First-principles data

Within r2SCAN, TiWO4 in P-421m is found to have a formation enthalpy of -2.64 eV/atom.
L12 Pt3Zn in Pm-3m was studied in PBEsol, where its electronic density of states near the Fermi level (within about 0.2 eV) equals 0.896 states/eV per atom.
Within r2SCAN, the (11-20) surface of Ti2VCN2 in P3m1 (4.4 Å film) is found to have an electronic density of states near the Fermi level (within about 0.2 eV) of 0.496 states/eV per atom.
Within PBE, bismuth selenide (Bi2Se3) in Pnma is found to have a mean atomic volume of 30.4 A^3/atom. When Bi2Se3 (Pnma) is measured, the volume is 28.11 Å³/atom (diffraction).
the Ni-Cu compound NiCu5 in C2/m was studied in LDA, where its electronic density of states near the Fermi level (within about 0.2 eV) equals 0.401 states/eV per atom.
KNa2SbS4 in I-42m was studied in AM05, where its mean clamped-ion dielectric constant equals 4.346, its zero-frequency electronic refractive index (directional average) equals 2.085 and its optical anisotropy Δn (n_e − n_o) equals -0.012.
Within PBE, a neutral C interstitial in ordered Zr0.5Ti0.5Si2 in F222 (36-atom host supercell) is found to have an electronic density of states near the Fermi level (within about 0.4 eV) of 0.319 states/eV per atom.
Neutral antisite Si on the Ge sublattice in ordered Ge0.5Si0.5O2 in P21/c (36-atom host supercell) was studied in r2SCAN, where its calculated widest DOS gap near the Fermi level E_F equals 3.480 eV and its calculated gap between the highest occupied and lowest unoccupied levels equals 3.480 eV.